Within r²SCAN, Rh3BeCd (Pm-3m, no. 221) is found to have a computed band gap of 0.0 eV.
Within r2SCAN+rVV10, Cr3O(SeO3)2F5 (P1, no. 1) is found to have a computed band gap of 0.2 eV.
Within HSE06, CsSrYBr6 (Pc) is found to have a computed band gap of 5.3 eV.
Within HSE06+D3, BiTaO4 (I41/a, no. 88) is found to have a computed band gap of 4.5 eV. In the lab, BiTaO4 (P-1) shows a band gap of 2.77 eV (powder, UV-visible diffuse reflectance).
Within HSE06, KNaTe (P63/mmc, no. 194) is found to have a computed band gap of 2.5 eV.
Within HSE06, ErOF (P4/nmm, no. 129) (remark: 4f levels left out) is found to have a computed band gap of 4.5 eV.
GeP2S (Pmn21, no. 31) was studied in HSE06, where its computed band gap equals 1.3 eV.
Within r²SCAN, Sc3NiCuSi (C2, no. 5) is found to have a computed band gap of 0.0 eV.